Calculated properties

triclinic V3CeCa3NaO13 [P-1, triclinic]; r²SCAN+U; volume: 13.5 Å³ per atom
Cu9O2 [C2/m]; SCAN; volume: 11.5 Å³ per atom
alpha-MoTe2; r²SCANh; volume: 26.7 Å³ per atom; vs lab value: volume = 24.96 Å³/atom (diffraction)
monoclinic PbTl15Au31NiSb4P28 [Pm, monoclinic]; LDA; volume: 20.6 Å³ per atom
monoclinic CuNiY5LaGe4 [P2/c, monoclinic]; r²SCAN; volume: 23.0 Å³ per atom
monoclinic ordered Ge0.5Si0.5O2 [C2, monoclinic]; r²SCAN; volume: 13.1 Å³ per atom
monoclinic Nb6Zr20CaN27 [C2/m, monoclinic]; r²SCAN; volume: 11.8 Å³ per atom
hexagonal W2In3Se7 [P-6, hexagonal]; r²SCAN; volume: 27.0 Å³ per atom
Fe [Fmmm]; r²SCAN; volume: 12.3 Å³ per atom; vs lab value: Fe (Im-3m): volume = 11.77 Å³/atom (300 K, diffraction)
B20 GaPd; r²SCAN; volume: 14.8 Å³ per atom; vs lab value: volume = 14.68 Å³/atom (295 K, diffraction)
hexagonal GaTm6Sb2 [P-62m, hexagonal]; r²SCAN; volume: 26.2 Å³ per atom
orthorhombic V3ZnO8 [Iba2, orthorhombic]; r²SCAN+U; volume: 12.3 Å³ per atom; vs lab value: volume = 12.44 Å³/atom (diffraction)